First-principles data

Formula	Space group	Case	experiment	Functional	Remark	Result
Zn3Cd4Te7	#44	-	-	r2SCAN	-	computed widest gap near the Fermi level 1.317 eV; computed gap between filled and empty levels 1.317 eV
V3O7	Pmmn	neutral O vacancy (site 2 of 3), 40-atom cell	-	HSE06+D3(BJ)	doubtful	computed widest gap near the Fermi level 1.189 eV; net spin moment of the cell 6 μB; largest spin moment on one atom 1.009 μB
Cs2GeSe4	#2	neutral Se vacancy (site 1 of 3), 28-atom cell	-	MVS	-	computed widest gap near the Fermi level 2.170 eV; computed gap between filled and empty levels 2.170 eV
SnFeLaSrO6	#7	neutral Sn-on-Sr antisite defect, 40-atom cell	-	HISS	not the ground state	computed widest gap near the Fermi level 3.113 eV; computed gap between filled and empty levels 3.113 eV; net spin moment of the cell 20 μB; largest spin moment on one atom 4.248 μB
La2MgSiO6	#148	-	-	r2SCAN	-	computed widest gap near the Fermi level 4.449 eV; computed gap between filled and empty levels 4.449 eV
ramsdellite TiO2	-	In-for-Ti substitution, 1 in 8	undoped TiO2 (phase not stated): band gap = 3.2 eV (bulk)	HSE06	doubtful: the cell isn't fully relaxed	computed widest gap near the Fermi level 2.351 eV; computed gap between filled and empty levels 1.679 eV; net spin moment of the cell 1 μB; largest spin moment on one atom 0.750 μB
CdCaBaSb2	#36	Hg-for-Cd substitution, 1 in 6	-	PBEsol	-	computed widest gap near the Fermi level 0.208 eV; computed gap between filled and empty levels 0.208 eV
cubic perovskite NiRbF3	-	neutral Rb self-interstitial, 30-atom cell	-	HSE06	doubtful: the run may have ended in a false, metastable or unconverged electronic or spin state	computed widest gap near the Fermi level 4.816 eV; computed gap between filled and empty levels 0.000 eV; net spin moment of the cell 0.000 μB; largest spin moment on one atom 1.766 μB
BiTlLi2Cl6	#148	-	-	SOGGA	-	computed widest gap near the Fermi level 3.318 eV; computed gap between filled and empty levels 3.318 eV
Ba4As2ClI	#10	S-for-Cl substitution, 1 in 4	-	GW (G0W0@r2SCAN)	doubtful	computed widest gap near the Fermi level 0.898 eV; computed gap between filled and empty levels 0.898 eV
Ti3Hf3TeS5Se6	#157	middle pair	-	HSE06+D3(BJ)	-	computed widest gap near the Fermi level 0.434 eV; computed gap between filled and empty levels 0.434 eV
MoMgN2	#194	Ca-for-Mg substitution, 1 in 8	-	DD-r2SCANH	-	computed widest gap near the Fermi level 1.110 eV; computed gap between filled and empty levels 1.110 eV
alpha-V2Zn3O8	-	-	band gap = 2.96 eV (powder, UV-vis absorption edge with integrating sphere)	r2SCAN50	-	computed widest gap near the Fermi level 8.261 eV; computed gap between filled and empty levels 8.261 eV
Rb2LiAs	Cmcm	Mn substituting for Li, 1 in 8	-	DSH	-	computed widest gap near the Fermi level 0.630 eV; computed gap between filled and empty levels 0.526 eV; net spin moment of the cell 4 μB; largest spin moment on one atom 4.610 μB
chalcopyrite GaCuSe2	-	vanadium-for-Ga substitution, 1 in 8	undoped GaCuSe2 (I-42d): band gap = 1.68 eV (bulk)	HSE06	-	computed widest gap near the Fermi level 1.631 eV; computed gap between filled and empty levels 1.631 eV; net spin moment of the cell 2 μB; largest spin moment on one atom 1.983 μB
ZnN2H4Te	P21	neutral H vacancy (site 4 of 4), 32-atom cell	-	HSE06	-	computed widest gap near the Fermi level 1.854 eV; computed gap between filled and empty levels 1.854 eV; net spin moment of the cell 1 μB
tetragonal zircon BiVO4	I41/amd	In substituting for V, 1 in 6	-	optB86b-vdW	-	computed widest gap near the Fermi level 2.035 eV; computed gap between filled and empty levels 0.000 eV
ordered ZnSe0.25Te0.75	#25	Ga-for-Zn substitution (next to 4 Te), 1 in 16	-	HSE06	-	computed widest gap near the Fermi level 1.731 eV; computed gap between filled and empty levels 0.000 eV
K2NiF4-type Ca2SiO4	-	Lu-for-Ca substitution, 1 in 10	-	HSE06	-	computed widest gap near the Fermi level 5.655 eV; computed gap between filled and empty levels 0.000 eV
Al6P3AsSb2	#6	neutral As-on-Sb antisite defect (site 1 of 2), 24-atom cell	-	r2SCAN	-	computed widest gap near the Fermi level 1.093 eV; computed gap between filled and empty levels 1.093 eV
Mg3Zn5Se4Te4	Pm	-	-	DD-RSH-CAM	-	computed widest gap near the Fermi level 2.497 eV; computed gap between filled and empty levels 2.497 eV
tetragonal Pb3O4	-	Hf-for-Pb substitution (6-fold site), 1 in 12	undoped Pb3O4 (red lead, P42/mbc): band gap = 2.25 eV	HSE06	-	computed widest gap near the Fermi level 2.287 eV; computed gap between filled and empty levels 2.287 eV
BaSbGaS4	#11	neutral S vacancy (site 3 of 3), 28-atom cell	-	DD-RSH-CAM	-	computed widest gap near the Fermi level 2.977 eV; computed gap between filled and empty levels 2.977 eV
CdHgZn2Te4	Cm	Bi substituting for Hg, 1 in 4	-	optB88-vdW	-	computed widest gap near the Fermi level 0.518 eV; computed gap between filled and empty levels 0.000 eV